First-principles data

Calculations on V3Se4 (P-1) (+0.75% uniaxial strain along [100]) with DFT (r2SCAN) yield an electronic DOS in a window of about ±0.4 eV centered on the Fermi energy of 0.469 states/eV per atom and a maximum site-projected spin moment of 1.998 μB. With hybrid DFT (HSE06), we obtain for La2Ni4AlSi3 (P-4m2, tetragonal) an electronic DOS in a window of about ±0.2 eV centered on the Fermi energy of 0.478 states/eV per atom. Calculations on Cd3SbCl3 (Pm) with DFT (r2SCAN) yield a volumetric mass density of 3.973 g/cm3, an average nearest-neighbour interatomic distance of 2.586 Å, an a-axis lattice constant of 7.096 Å, a b-axis lattice constant of 4.699 Å, a lattice constant c of 7.220 Å and a conventional unit-cell parameter β of 101.0 degrees. With DFT (LDA), we obtain for Ta2NbSe4 (Pm, monoclinic) (remark: doubtful: it includes the strain energy of another functional's geometry) a formation energy of -0.8 eV per atom. With SCAN, we obtain for CsKMgPb (P21/m, monoclinic) an atomic volume of 44 Å^3/atom. With EAM (force field), we obtain for Pt7Cu (Fm-3m, cubic) (at p = 10 GPa) an atomic volume of 14 Å^3/atom. Experiment gives Pt7Cu (Fm-3m) at ambient pressure a volume of 14.77 Å³/atom (diffraction). Calculations on Y2CoNi3Si4 (P-4m2, tetragonal) ((100) in-plane biaxial strain of +1.5%) with MS-PBEl yield an electronic DOS in a window of about ±0.2 eV centered on the Fermi energy of 0.421 states/eV per atom, a near-EF spin polarization of 14.16 % and a maximum site-projected spin moment of 0.769 μB. Calculations on V6Cr2Mo3In (Immm) (at 12 GPa) with DFT (r2SCAN) yield an a-axis lattice constant of 4.228 Å, a b-axis lattice constant of 6.007 Å, a lattice constant c of 12.58 Å, a volumetric mass density of 8.442 g/cm3, an average nearest-neighbour interatomic distance of 2.521 Å and a minimum distance from Mo to its nearest neighbors of 2.499 Å. Calculations on W2MoSe4Te2 (P3m1, trigonal) ((0001) in-plane biaxial strain of +0.75%) with SevenNet-0+D3(BJ) (machine-learned potential) yield an E(ε) − E(0) of 1.495 meV/atom and an average in-plane stress (tensile positive) of 1.446 GPa. Calculations on AlB2-type CrB2 ((0001) in-plane biaxial strain of -1.5%) with DFT (LDA) (remark: without LO-TO splitting) yield an ω_max(Γ) of 1001 cm^-1. Calculations on AuAlGeSe4 (I-4) with HSEsol yield an atomic volume of 24 Å^3/atom. Calculations on TiMo7 (Cmmm, orthorhombic) ((100) in-plane biaxial strain of -2%) with DFT (r2SCAN) yield a calculated Eg of 0.0 eV. With DFT (r2SCAN), we obtain for CdGePAs (C2, monoclinic) an energy relative to the ordered Cc structure of 3.281 meV/atom. With HSE03, we obtain for In3AlN2Sb2 (Pmm2, orthorhombic) an electronic DOS in a window of about ±0.2 eV centered on the Fermi energy of 0.230 states/eV per atom. Calculations on Fe3NiS6 (R-3, rhombohedral) with DFT (r2SCAN) yield a total magnetic moment per atom of 0.4 μB per atom. Calculations on MnCo2Ni (I-4m2) with hybrid DFT (HSE06) yield an electronic DOS in a window of about ±0.2 eV centered on the Fermi energy of 0.362 states/eV per atom, a near-EF spin polarization of -43.95 % and a maximum site-projected spin moment of 3.728 μB.